First-principles data

At the DFT (PBEsol) level, ordered Ga₀.₂₅Al₀.₇₅Sb₀.₇₅As₀.₂₅ in #38 shows a shear modulus (Hill average) of 29.63 GPa, a Young's modulus (Hill average) of 75.50 GPa, a highest zone-centre vibration of the computed cell of 344.4 cm⁻¹, an energy of mixing from GaAl3As4 and GaAl3Sb4 in the Amm2 structure of 36.76 meV/atom, a Poisson's ratio (Hill average) of 0.274 and a Vickers hardness (empirical estimate) of 4.474 GPa.
At the PBE+D3(BJ) level, neutral interstitial Se (Seᵢ) in S₂Se₂TaW in #187 (24-atom cell, chemical potentials of the pure elements) shows a defect formation energy of 2.35 eV.
According to DFT (PBEsol), AlLaNi₄ in #187 has a lattice constant a of 5.114 Å and a lattice constant c of 3.829 Å.
According to DFT (PBEsol), In substituting for Cd (next to 6 Cd, 1 Ge and 1 Si) in Ca2Cd6SiGe in P4mm (16.7% In) has a density of states within about 0.4 eV of the Fermi level of 0.380 states/eV per atom.
According to DFT (PBE), ordered In₀.₅Ga₀.₅N(100) surface in #31 (film 5.1 angstroms in thickness) has a calculated band gap of 0.54 eV. Experimentally, In0.5Ga0.5N (alloy, wurtzite, P63mc) has a band gap of 1.75 eV (film, 295 K, optical absorption).
At the DFT-LDA level, Mg₂S₃Se₃SnZn₃(10-10) surface in #157 (film 18.1 angstroms in thickness) shows an electron affinity of 3.73 eV.
According to CHGNet 0.3.0 (machine-learned potential), layered CoLiO₂ in #166 has a volume of 8.2 Å³ per atom. Measurements on CoLiO2 (R-3m) find a volume of 8.06 Å³/atom (diffraction).
According to DFT (PBEsol), PbS₄Sn₃ in #221 has a volume of 24.2 Å³ per atom.
According to DFT (PBEsol), CsCl-type BrRb(110) surface in #221 (film 14.4 angstroms in thickness) has a surface energy of 0.17 J/m².
According to MACE-MPA-0 (machine-learned potential), the (11-20) surface of MnCoSeTe in P3m1 (8.0 Å film) has a surface energy of 0.35 J/m².
According to MACE-MPA-0+D3(BJ) (machine-learned potential), the (100) surface of Sc5InN6 in C2/m (6.8 Å film) has a surface energy of 1.87 J/m².
According to PBE+D3(BJ), In₃SSe₂ in #8 has a mean electron mass of 0.09 electron masses.